DFT results

| Compound | Space group | Case | Functional | Remark | Result | experimental value |
|---|---|---|---|---|---|---|
| In2PAs | P-4m2 | +1.2% shear strain between [110] and [001] | PET-OMAD-S (machine-learned potential) | - | min. optical phonon freq. at Γ (imag. as negative) 57.80 1/cm | - |
| Al4AsP3 | P-43m | - | PBE+D3(BJ) | without LO-TO splitting | highest phonon wavenumber at q = 0 (without LO–TO splitting) 433 1/cm | - |
| monoclinic HfSiN2O | P21, No. 4 | - | LDA+U | doubtful | CBM effective mass 3.51 mₑ | - |
| trigonal Pb2Si4C3Ge3 | P3m1, No. 156 | - | r²SCAN+rVV10 | - | density of electronic states g(E) within roughly 0.4 eV on either side of the Fermi level 0.187 states/eV per atom | - |
| tetragonal monostrontium ruthenate | I4/mcm, No. 140 | - | DFT (PBEsol) | - | total magnetic moment per atom 0.32 μ_B/atom | SrRuO3 (orthorhombic distorted perovskite (GdFeO3 type), Pnma): saturation moment per atom = 0.28 μB (high-field magnetization) |
| orthorhombic NaLiFe2F6 | Amm2, No. 38 | spins ferromagnetic | DFT (PBEsol) | - | E_f -2.22 eV per atom | - |
| gallium monotelluride | - | two-dimensional crystal, -2% biaxial strain in its plane | DFT (LDA) | - | direction-averaged hole mass m_h (harmonic mean) 0.179 mₑ | - |
| tetragonal InGaSe2 | P4/ncc, No. 130 | - | DFT (LDA) | doubtful: it includes the strain energy of another functional's geometry | relative energy vs. the P-6m2 polymorph 4.25 meV per atom | - |
| trigonal TaWMo3P5 | P3m1, No. 156 | - | MS2 | doubtful: it includes the strain energy of another functional's geometry | E_f -0.59 eV per atom | - |
| NiAs-type magnesium monosulfide | P63/mmc, No. 194 | - | DFT (PBEsol) | - | E_f -1.47 eV per atom | MgS (Fm-3m): formation enthalpy = -347 kJ/mol (298 K) |
| InScN2 | P3m1 | +2% uniaxial strain along [1-100] | GLLB-SC | doubtful | direction-averaged hole mass m_h (harmonic mean) 0.616 mₑ | - |
| rhombohedral Zn2STe | R3m, No. 160 | - | DFT (PBEsol) | - | volume per atom 23.5 Å^3/atom | - |
| tetragonal NiAuSi4 | P4/mmm, No. 123 | - | DFT (PBEsol) | - | min. optical phonon freq. at Γ (imag. as negative) 50.75 1/cm | - |
| trigonal CdMg3S4 | P3m1, No. 156 | - | DFT (PBEsol) | - | volumetric mass density 2.818 g/cm³; mean nearest-neighbour (NN) spacing 2.456 angstrom; unit cell dimension a 4.043 angstrom; c lattice constant 13.05 angstrom; average of the 4 shortest interatomic distances from the Mg site 2.453 angstrom | - |
| hexagonal NaFeN | P63mc, No. 186 | -0.5% biaxial strain in the (10-10) plane | PET-OMat-S+D3(BJ) (machine-learned potential) | - | volume per atom 12.5 Å^3/atom | - |
| monoclinic SnReS4 | P2/m, No. 10 | - | r²SCAN+rVV10 | - | unit cell dimension a 5.545 angstrom; lattice parameter b 3.387 angstrom; c lattice constant 6.480 angstrom; volumetric mass density 5.917 g/cm³; mean nearest-neighbour (NN) spacing 2.418 angstrom; angle between the a and c axes of the conventional cell 92.69 degrees | - |
| orthorhombic LaFeIn2 | Cmmm, No. 65 | - | MACE-MPA-0 (machine-learned potential) | - | min. optical phonon freq. at Γ (imag. as negative) 33.24 1/cm | - |
| PtCoO2 | R-3m | - | SevenNet-l3i5 (machine-learned potential) | - | volume per atom 10.6 Å^3/atom | - |
| monoclinic Ga5AlAs6 | Cm, No. 8 | +0.5% biaxial strain in the (001) plane | HSE06@PBE | - | calculated band-gap energy 1.25 eV | - |
| monoclinic In3PAsSb | Cm, No. 8 | +3% uniaxial strain along [100] | SevenNet-0 (machine-learned potential) | - | volume per atom 30.9 Å^3/atom | - |
| tetragonal GaBP2 | P-4m2, No. 115 | - | DFT (r2SCAN) | without LO-TO splitting | highest phonon wavenumber at q = 0 (without LO–TO splitting) 682 1/cm | - |
| Pb2SnS2Se | Imm2 | -1% uniaxial strain along [100] | DFT (PBEsol) | - | unit cell dimension a 4.128 angstrom; lattice parameter b 5.923 angstrom; c lattice constant 12.62 angstrom; volumetric mass density 7.280 g/cm³; mean nearest-neighbour (NN) spacing 2.907 angstrom; shortest center-to-vertex distance in the Pb coordination polyhedron 2.909 angstrom | - |
| trigonal Zr4Pb4C5Ge3 | P3m1, No. 156 | - | rev-vdW-DF2 | - | volume per atom 21.2 Å^3/atom | - |
| tetragonal TiMoIr3Co3 | P-4m2, No. 115 | - | DFT (PBEsol) | - | density of electronic states g(E) within roughly 0.2 eV on either side of the Fermi level 0.679 states/eV per atom | - |
| orthorhombic Ni2PAs | Amm2, No. 38 | Amm2 order with 39% unlike pairs | DFT (PBEsol) | - | E_f -0.40 eV per atom | - |
| tetragonal Sm2NbVO8 | I-4, No. 82 | - | DFT (PBEsol) | - | total magnetic moment per atom 0.83 μ_B/atom | - |
| tetragonal lead(IV) fluoride | I4/mmm, No. 139 | at 8 GPa | PBE+D3(BJ) | without LO-TO splitting | highest phonon wavenumber at q = 0 (without LO–TO splitting) 607 1/cm | - |
| monoclinic AuZnGaAs2 | P2/m, No. 10 | - | PET-MAD-S 1.6 (machine-learned potential) | doubtful: it relaxed to a cell whose proportions differ from the given one's by over 8% | E_f 0.09 eV per atom | - |
| ReSeTe | - | two-dimensional crystal | DFT (PBEsol) | doubtful | workfunction 3.51 eV | - |
| cubic Hf3SnO8 | P-43m, No. 215 | - | DFT (LDA) | - | calculated band-gap energy 4.03 eV | - |
| InAuS | Pma2 | - | rVV10 | doubtful | unit cell dimension a 7.133 angstrom; lattice parameter b 4.562 angstrom; c lattice constant 10.18 angstrom | - |
| β-H2CdO2 | - | -0.5% biaxial strain in the (0001) plane | r²SCAN+D3(BJ) | - | unit cell dimension a 3.494 angstrom; c lattice constant 4.586 angstrom; volumetric mass density 5.014 g/cm³; mean nearest-neighbour (NN) spacing 1.236 angstrom; shortest center-to-vertex distance in the H coordination polyhedron 0.968 angstrom; maximum first-shell H–neighbour separation r_max 0.968 angstrom | unstrained H2CdO2 (CdI2 type, P-3m1): a = 3.48, c = 4.67 Å; unstrained H2CdO2 (P-3m1): density = 4.79 g/cm³ (given as specific gravity) |